Formula & Space group & System & Functional & Remark & Result & experiment \\
\hline
tantalum phosphide (TaP) & P-6m2, #187 & (0001) in-plane biaxial strain of +2.4% & GGA-PBE & without LO-TO splitting & highest-frequency Γ mode without LO–TO splitting 351 cm-1 & unstrained TaP (I41md): highest zone-centre phonon 411 cm⁻¹ (single crystal, Raman at room temperature) \\
NiAs-type AuSn & - & (11-20) in-plane biaxial strain of -3% & GGA-PBEsol & - & strain perpendicular to the (11-20) plane 3.678 % & - \\
SnSbF & P-6m2, #187 & - & GGA-PBE & doubtful & Fermi-surface average of vF 7.252 10⁵ m/s & - \\
CdTeMoO6 & - & 2D sheet, uniaxially strained in-plane by -1.5%, normal to a shortest lattice vector & GGA-PBEsol & - & calculated lowest direct bandgap 3.196 eV & - \\
4H-silicon carbide & - & (11-20) in-plane biaxial strain of -1% & GGA-PBEsol & - & total energy per atom referenced to zero strain 3.632 meV per atom; mean in-plane normal stress in the tension-positive convention -5.614 GPa & - \\
AuCu3-type YTl3 & Pm-3m & - & PET-OMAD-S (machine-learned potential) & - & heat of formation -0.32 eV/atom & - \\
HfSnSSe3 & P3m1, #156 & (0001) in-plane biaxial strain of -2% & TPSS & doubtful: the gap is so narrow that the bands may be crossed or inverted & calculated electronic band gap 0.14 eV & - \\
Ge5Si9 & R3m, #160 & (0001) in-plane biaxial strain of -1.5% & GGA-PBEsol & - & lattice parameter along the a axis 3.837 angstrom; cell length c 67.18 angstrom; mass density 3.583 g/cc; mean nearest-neighbour distance 2.360 angstrom; shortest bond length from Ge to its first coordination sphere 2.365 angstrom; largest Ge–ligand distance in the first coordination shell 2.399 angstrom & - \\
ordered Mg0.125Cd0.875O & P3m1, #156 & - & GGA-PBE & doubtful: it includes the strain energy of another functional's geometry & heat of formation -1.18 eV/atom & - \\
SbInSeTe2 & - & 2D sheet, in the SbBiSeTe2 lattice & HSEsol & - & calculated lowest direct bandgap 1.134 eV & - \\
MnPd & Pm-3m, #221 & - & LDA & - & DOS within ~0.4 eV of EF 0.657 states/eV per atom; largest local magnetic moment (spin contribution) 3.504 Bohr magnetons & MnPd (CuAuI type, P4/mmm): ordered moment 4.4 μB (for Mn, 298 K, neutron diffraction) \\
Ba2SrTi3O9 & Cmmm, #65 & at 8 GPa & r²SCAN & - & calculated electronic band gap 2.29 eV & - \\
K2NaNb3S9 & P3m1 & - & GGA-PBEsol & - & heat of formation -1.04 eV/atom & - \\
Au3Zn3SnGe & Pm, #6 & - & GGA-PBEsol & - & DOS within ~0.2 eV of EF 0.308 states/eV per atom & - \\
GeAs2S2Te2 & I-4m2, #119 & - & PET-MAD-S 1.6 (machine-learned potential) & without LO-TO splitting & highest-frequency Γ mode without LO–TO splitting 222 cm-1 & - \\
BaTiSb2 & I4/mmm, #139 & - & GGA-PBE & - & mass density 5.689 g/cc; mean nearest-neighbour distance 3.078 angstrom; lattice parameter along the a axis 4.453 angstrom; cell length c 25.24 angstrom; average nearest-neighbor distance at the 4-coordinate Ti site 2.795 angstrom & - \\